Simulation summary

LaCu2BS4 (P3121), (10-11) slab / r²SCAN / γ_surf: 0.64 J/m2
Mg3Sb2 (I-42d) / r2SCAN+rVV10 / volume: 29.2 Å³/atom [expt.: Mg3Sb2 (P-3m1): volume 26.18 Å³/atom (diffraction)]
wurtzite GeSi, carriers: holes, level: full, length: 16, thickness: 5, oxide: 1, gates: 2, supply: 0.7, off: -8 / PBEsol, with HSE06's band energies (remark: with a gap too narrow to bar tunnelling) / subthreshold swing (SS) of the p-channel transistor: 68 mV per decade / PMOS DIBL: 43 mV/V
Al4Si3O12 (I-42d), compare: mixture / LDA / V_LDA: 9.15 Å³/atom / LDA-calculated formation enthalpy ΔHf at 0 K: -3.281 eV atom⁻¹
ScMg6Ti2C (P-3m1) / r²SCAN / volume: 19.7 Å³/atom
MgBeSi2As4 (I-42m) / r²SCAN / volume: 21.0 Å³/atom
Li3GeSb3Te7 (R3m) / r²SCAN / volume: 28.5 Å³/atom
MgPt5Si (P4/mmm), (111) surface / r²SCAN / γ_surf: 1.83 J/m2
InGaSe2 (R3m) / r²SCAN / theoretical minimum direct energy gap: 1.03 eV
BeS (P63/mmc), (21-30) surface / r²SCAN (remark: perhaps lowered by a distortion) / γ_surf: 0.09 J/m2
YZr5N4 (C2/m) / phonons alone in r2SCAN, at 300 K / r2SCAN electron mean free path at 300 K, including any spin-orbit correction: 4.3 nm / r2SCAN electron-phonon resistivity at 300 K, SOC-corrected where applicable: 52.01 μΩ cm
Cu2SiO3 (Pmmn) / r²SCAN / volume: 10.5 Å³/atom
Zr3O4 (I-4m2) / r²SCAN / volume: 12.2 Å³/atom
CaAs2O6 (P-31m), wavelength: 200, thickness: 2000, diameter: 80, bias: 5, gap: HSE06, bands: semilocal / a photodiode's simulation (drift-diffusion, with HSE06's gap and AMSET on r2SCAN's bands) / bandwidth (BW) as a photodiode: 4.97 GHz / QE (λ = 200 nm): 100 % / product of 3 dB bandwidth and QE: 4.97 GHz / saturation photocurrent density: 515.9 A/cm²
Li3Ag4AuSi4P8 (P2) / r²SCAN / total magnetic moment per atom: 0.00 μB/atom
KSbO3 (R-3), temperature: 300 / Boltzmann equation in the hybrid HSE06 / mean phonon thermal conductivity at 300 K from Boltzmann transport with the HSE06 hybrid functional: 6.39 W/mK / lowest principal lattice thermal conductivity κ_lat at T = 300 K with the HSE06 hybrid functional: 2.38 W/mK / HSE06 anisotropy ratio (max/min) of the lattice thermal conductivity at 300 K: 3.5 / mean relative phonon linewidth at 300 K (HSE06): 1.7 % / coherence (tunnelling) conductivity normalised to total κL at 300 K (HSE06 + BTE): 3.15 %
Si4BC4P (R3m), (0001) surface / r²SCAN (remark: may be polar) / γ_surf: 2.63 J/m2
LiAl2Ti2NbO10 (Amm2) / r²SCAN / B0: 152 GPa
Gd3Au5O12 (C2/c) / HSE06, on the structure from r2SCAN, of the electrons alone, at long wavelengths / HSE06 birefringence: 0.199 / refractive index n (HSE06): 2.347
NaAlSi6O(CN2)4N6 (P21) / G0W0 from r2SCAN / theoretical difference between the direct and fundamental G0W0 band gaps without excitonic effects: 0.00 eV
HfBi (Cmcm) / r²SCAN / volume: 24.6 Å³/atom
L12 Ni3Ge (Pm-3m), spin-orbit: if heavy / r²SCAN / r2SCAN resistivity of a square wire of width 8 nm at 300 K, including any spin-orbit correction: 66.5 μΩ cm
Cu2Be4O5 (C2) / r2SCAN+U / shear modulus of elasticity: 87 GPa / modulus of elasticity: 223 GPa
ZrMoC2 (R3m) / r²SCAN / volume: 11.7 Å³/atom
BiZrO4 (P-1) / HSE / theoretical minimum direct energy gap: 2.26 eV / bandgap calculated with spin–orbit coupling (SOC): 2.26 eV
Hf2SnO2 (I4/mmm) / r²SCAN / volume: 15.5 Å³/atom
CaGa2N2 (P63/mmc), (10-10) surface / r²SCAN / γ_surf: 1.16 J/m2
Ta3W2B12 (R-3m) / r²SCAN / mass per unit volume: 11.03 g/cm3 / decomposition energy (negative if stable): 66 meV per atom / cohesive energy (E_coh): 7.21 eV atom⁻¹ / N(EF): 0.25 per eV per atom
Al2GeO5 (Pnma) / r²SCAN / total magnetic moment per atom: 0.00 μB/atom
Sb2PTe3I3 (P31m) / HSE06 with spin-orbit coupling / overall proportion of CBM spin polarization along one axis from HSE06: 50 % / HSE06 VBM valley splitting: 0.000 meV / Eg^dir − Eg (HSE06+SOC): 0.01 eV
Pd3PtHg4 (I4/mmm) / r²SCAN / mass per unit volume: 15.58 g/cm3 / decomposition energy (negative if stable): 20 meV per atom / cohesive energy (E_coh): 2.64 eV atom⁻¹ / N(EF): 0.23 per eV per atom
Li3Sc3Mo4S14 (P1) / r²SCAN / shear modulus of elasticity: 18 GPa / modulus of elasticity: 46 GPa